compound; space group; case; method; remark; result; measured
PtCa2Ge2; C2/m, #12; neutral V_Pt center, 30-site supercell; r²SCAN+SOC; -; density of states within about 0.4 eV of the Fermi level 0.398 states/eV per atom; -
MgCN2; R-3m; Co substituting for Mg, 1 in 16; PET-OMat-S (machine-learned potential); -; substitution energy 3.89 eV; -
Si3CGe2; C2221; neutral Si vacancy (next to 1 C), 24-atom cell, from the pure elements; MACE-MPA-0 (machine-learned potential); -; defect formation energy 1.17 eV; -
Hg2MgTe3; P3m1, #156; Bi_Te center (site 3 of 6), 1 out of 18; rVV10; doubtful; "net spin moment of the cell 0.194 μB; largest spin moment on one atom 0.026 μB"; -
TiTa3V8; P3m1; neutral V vacancy (site 1 of 4), 36-atom cell; r²SCAN+SOC; -; density of states within about 0.4 eV of the Fermi level 1.210 states/eV per atom; -
ZrTe2; R-3m; -; r²SCAN+D3(BJ); -; energy of formation -1.05 eV per atom; ZrTe2 (P-3m1): formation enthalpy = -294.1 kJ/mol (powder, 298.15 K, fluorine combustion calorimetry)
InCuAg2S4; I-4, #82; (100) surface, film thickness 11.2 Å; HSE06; -; density of states within about 0.2 eV of the Fermi level 0.301 states/eV per atom; -
GaIrCaBa; R3m, #160; neutral Ga_Ir center, 28-site supercell; r²SCAN; -; density of states within about 0.4 eV of the Fermi level 0.748 states/eV per atom; -